We ran r2SCAN+rVV10 on Ni2CuSn [I4/mmm] (-2% biaxial strain in the (001) plane) and found that its volume is 13 Å³/atom. In the lab, unstrained Ni2CuSn (Fm-3m) shows a volume of 13.05 Å³/atom (diffraction).